Compound, Symmetry, Case, Method, Remark, Result, measured
KAs4O6Br, No. 191, -, HSE06+BSE, -, binding energy Eb of the lowest-energy direct exciton 0.723 eV; EX (lowest bright state) 3.788 eV; refractive index at 589 nm including excitonic effects 2.136, -
ZnSiSO2, No. 26, at 4 GPa, rVV10, without LO-TO splitting, top zone-centre optical mode 747 cm^-1, -
Ru3Al5, No. 99, -, r2SCAN, -, D_calc 6.208 g cm⁻³; mean distance to the closest neighbouring atom 2.643 angstrom; cell length a 2.859 angstrom; cell length c 14.34 angstrom; average of the 12 shortest interatomic distances from the Ru site 2.680 angstrom, -
BaAgGa6, No. 123, -, PBEsol, -, C33 115.7 GPa; C44 36.37 GPa; Poisson's ratio νH in the Hill approximation 0.300; aggregate compressional wave velocity VP 3.861 km s⁻¹; S-wave velocity of the polycrystalline material 2.065 km s⁻¹; θD^el 251.0 K, -
TiMoSe4, P-6m2, -, LDA, without LO-TO splitting, top zone-centre optical mode 334 cm^-1, -
MgZn2S3, P3m1, -, PBEsol, -, harmonic average of the effective mass of holes over crystal directions 0.436 m_0; Voigt–Reuss–Hill shear modulus 26.55 GPa; VRH Young's modulus 70.75 GPa; C11 114.5 GPa; C12 51.14 GPa, -
Ca2CoPtN, No. 123, -, optB88-vdW, -, ΔEf -0.87 eV/atom, -
Ba3Sc2ZrO9, No. 164, +4.5% (11-20) biaxial strain, HSE06, -, volume 15.4 A^3/atom, -
PdAg2I6, No. 162, -, PBEsol, -, B0 46 GPa, -
Zr2Ti2PbAs, No. 107, -, HSE06, -, ΔEf -0.66 eV/atom, -
TaMo3N4, No. 164, -, PBEsol, -, ΔEf -0.72 eV/atom, -
GeO2, No. 225, -, HSE06, -, volume 8.8 A^3/atom, GeO2 (P42/mnm): volume = 9.21 Å³/atom (diffraction)